CdGeAl2O5 (No. 156)
functional: TASK
remark: doubtful
harmonic average of the effective mass of holes over crystal directions: 1.860 mₑ

C14H4S12 (No. 2)
functional: CHGNet 0.3.0+D3(BJ) (machine-learned potential)
remark: doubtful: it relaxed to a cell whose proportions differ from the given one's by over 8%
atomic volume: 15.8 Å^3/atom
measured: volume 15.67 Å³/atom (292 K, diffraction)

MgAl2O4 (Cmcm)
functional: PBEsol
atomic volume: 8.6 Å^3/atom
measured: MgAl2O4 (Fd-3m): volume 9.42 Å³/atom (diffraction)

Ni5Si (No. 59), spins ferromagnetic
functional: AM05
remark: doubtful: it includes the strain energy of another functional's geometry
enthalpy of formation: -0.35 eV/atom

Zr4Pd4In2BiSb (No. 82), +1% biaxial strain in the (001) plane
functional: HSE06
length of lattice vector a: 6.423 Å
unit-cell parameter c: 12.66 Å
crystallographic density Dx: 8.592 g/cm³
mean nearest-neighbour distance: 2.743 Å
shortest Bi–neighbor distance in the first coordination shell: 2.788 Å
distance from Bi to its farthest first-shell neighbor: 2.788 Å

CuGaOS (No. 14)
functional: M06-HF
photon energy at which the absorption coefficient reaches 10 μm⁻¹: 7.756 eV
power reflection coefficient at 589 nm: 8.314 %
real refractive index (589 nm): 1.810
extinction coefficient k at 589 nm: 0.000
real refractive index (193 nm): 2.007
extinction coefficient k at 193 nm: 0.000

C5H16N2O10P2 (No. 2), at 2 GPa
functional: r2SCAN+D3(BJ)
remark: doubtful: the cell isn't fully relaxed
electron effective mass m*: 8.64 mₑ

Nb8Co4SnSb3 (No. 8), -3.6% biaxial strain in the (100) plane
functional: LDA
electronic density of states near the Fermi level (within about 0.4 eV): 0.899 states/eV per atom

MnGa2Al6 (No. 189), +2% uniaxial strain along [0001], other dimensions held
functional: r²SCAN
remark: doubtful
electronic density of states near the Fermi level (within about 0.2 eV): 0.333 states/eV per atom

TiNi6Si (No. 123)
functional: r²SCAN
electronic density of states near the Fermi level (within about 0.2 eV): 0.404 states/eV per atom

PdBiSn (R3m)
functional: PET-OMat-S (machine-learned potential)
enthalpy of formation: -0.15 eV/atom

TiAuAl (P63/mmc), -1.5% biaxial strain in the (10-10) plane
functional: EAM (force field)
total energy per atom referenced to zero strain: 3.682 meV atom⁻¹
direction-averaged in-plane stress σip (positive for tension): -2.242 GPa

Ta2NbVC3 (Cm)
functional: PET-OMat-S (machine-learned potential)
K0: 233 GPa

TiTa5Ge3 (No. 146), +1.6% biaxial strain in the (0001) plane
functional: PBEsol
electronic density of states near the Fermi level (within about 0.2 eV): 0.464 states/eV per atom
total energy per atom referenced to zero strain: 4.357 meV atom⁻¹
direction-averaged in-plane stress σip (positive for tension): 2.470 GPa

V8Ta (No. 139), +0.75% biaxial strain in the (001) plane
functional: MACE-MPA-0 (machine-learned potential)
total energy per atom referenced to zero strain: 1.203 meV atom⁻¹
direction-averaged in-plane stress σip (positive for tension): 1.832 GPa

Ti4NiGaN2 (P-6m2)
functional: RPA@r2SCAN
enthalpy of formation: -1.09 eV/atom